* anatase HfO2, (001) surface, 10.5 Å thick layer: HSE06@PBE calculated band gap 5.49 eV [experimental value: bulk HfO2 (monoclinic, P21/c): band gap 5.7 eV]
* BiSbSeTe2 (P2/m): PBE+D3 (remark: doubtful: the gap is so narrow that the bands may be crossed or inverted) calculated band gap 0.11 eV
* GeSiC2 (R3m): HSE06@PBE calculated band gap 2.28 eV
* rhombohedral FePd (R-3m), (11-20) surface, 8.1 Å thick layer: PBE calculated band gap 0.00 eV
* rhombohedral CdZnSe2 (R3m), (11-20) surface, 4.1 Å thick layer: HSE06@PBE calculated band gap 3.01 eV [experimental value: bulk CdZnSe2 (alloy, F-43m): band gap 2.1 eV (experimental value quoted from Adachi's 2009 compilation)]
* rhombohedral CdSnGe2Te2 (R3m): PBE+D3(BJ) calculated band gap 0.00 eV
* orthorhombic BaAg2SnSe4 (I222), (001) surface, 12.9 Å thick layer: r²SCAN calculated band gap 0.92 eV [experimental value: bulk BaAg2SnSe4 (I222): band gap 1.42 eV (298 K, diffuse reflectance)]
* 1T-TiSSe (P3m1), two-dimensional structure, 2-layer-thick film: PBEsol calculated band gap 0.00 eV
* CoFe (P21/m), (010) surface, 11.8 Å film: WC calculated band gap 0.00 eV [experimental value: bulk CoFe (phase not stated): band gap 0 eV (metallic, no gap)]
* Ba2YTaO6 (Fm-3m), (110) surface, 6.0 Å film: PBE0@PBE calculated band gap 4.32 eV [experimental value: bulk Ba2YTaO6 (Fm-3m): band gap 4.6 eV (powder, diffuse reflectance)]
* monoclinic wolframite ScNbO4, (001) surface, 10.1 Å thick layer: HSE06 calculated band gap 4.60 eV [experimental value: bulk ScNbO4 (monoclinic wolframite-type, P2/c): band gap 4.8 eV (powder, UV-vis diffuse reflectance)]
* HfSSe (R3m), sheet, 1 layer: PBE+D3(BJ) calculated band gap 0.91 eV
* monoclinic InGa3Al4 (Pm): r²SCAN calculated band gap 0.00 eV
* cubic MgO (Fm-3m), (001) surface, 4.2 Å thick layer: r²SCAN calculated band gap 3.93 eV [experimental value: bulk MgO (Fm-3m): band gap 7.8 eV (direct)]
* trigonal KNa5Sb2 (P3m1): PBE0@PBE calculated band gap 1.53 eV
* marcasite-type RuSb2 (Pnnm), (010) surface, 10.0 Å film: HSEsol (remark: doubtful: the step to a band edge, which was taken from another method's bands, may not hold here) calculated band gap 0.00 eV [experimental value: bulk RuSb2 (orthorhombic marcasite-type, Pnnm): band gap 0.29 eV (single crystal, electrical resistivity)]
* trigonal Mg3Zn2CdO6 (P31m), (10-10) surface, 14.9 Å thick layer: HSEsol calculated band gap 3.13 eV
* wurtzite SiGe: HSEsol calculated band gap 0.95 eV [experimental value: Si0.5Ge0.5 (alloy, amorphous): optical gap 1.45 eV (film, hydrogenated a-Si,Ge:H, about 50 at.% Ge, glow discharge, Tauc plot)]
* hexagonal BN (P-6m2): PW91 calculated band gap 4.33 eV [experimental value: optical gap 6.04 eV (deep-UV cryogenic micro-photoluminescence of the exciton)]
* trigonal Ge2Sc2Se5 (P-3m1), two-dimensional structure, 2-layer-thick film: rev-vdW-DF2 calculated band gap 0.85 eV
* monoclinic TaNb3O10 (Pm): HSE06@PBE calculated band gap 4.47 eV
* CaF2 (Pnma): LDA calculated band gap 7.56 eV [experimental value: CaF2 (Fm-3m): band gap 12.0 eV (298 K)]
* KIn3 (Fm-3m), (110) surface, 5.4 Å film: PBE calculated band gap 0.00 eV
* trigonal Sc9B3In2Sn (P-3m1): r²SCAN calculated band gap 0.00 eV